| formula | space group | system | theory | result | measured |
|---|---|---|---|---|---|
| stishovite (SiO2) | P42/mnm | -1.2% uniaxial strain along [110] | PBEsol | average volume per atom 8 Å³ per atom | unstrained SiO2 (P42/mnm): volume = 7.75 Å³/atom (diffraction) |
| N4 Nb3 Ta1 | P$\bar{6}$m2, no. 187 | constrained to the Nb$_{3}$VN$_{4}$ lattice | AM05 | computed band gap 0.0 eV | - |
| Au1 O2 Sc1 | P6$_{3}$/mmc, no. 194 | constrained to the ScAgO$_{2}$ lattice | PBEsol | conduction-band effective mass 0.59 m₀ | - |
| B11 ZrAg | - | +3.6% axial strain along [110] at fixed cross-section | r2SCAN | computed band gap 0.0 eV | - |